DFT results

SnMoSe4 in P-3m1, at 3 GPa | PBE+D3(BJ) | mean atomic volume: 20.9 Å3/atom
Ge2As2STe4 in R3m | LDA | mean atomic volume: 25.3 Å3/atom
Sn2Ge5Si in P3m1, +0.75% uniaxial deformation along [0001] | LDA | mean atomic volume: 24.7 Å3/atom
niobium nitride in Fm-3m | LDA | mean atomic volume: 10.3 Å3/atom; vs measured: volume 10.50 Å³/atom (diffraction)
tungsten diphosphide in C2/m | r2SCAN | mean atomic volume: 14.7 Å3/atom; vs measured: volume 14.60 Å³/atom (diffraction)
Al3NAs2 in I-4m2 | PBE | mean atomic volume: 18.2 Å3/atom
Sc2AlP3 in P-6m2, at 5 GPa | LDA | mean atomic volume: 16.6 Å3/atom
ZrMnO3 in R3c, biaxially strained by -2% in the (0001) plane | MACE-MPA-0 (machine-learned potential) | mean atomic volume: 12.8 Å3/atom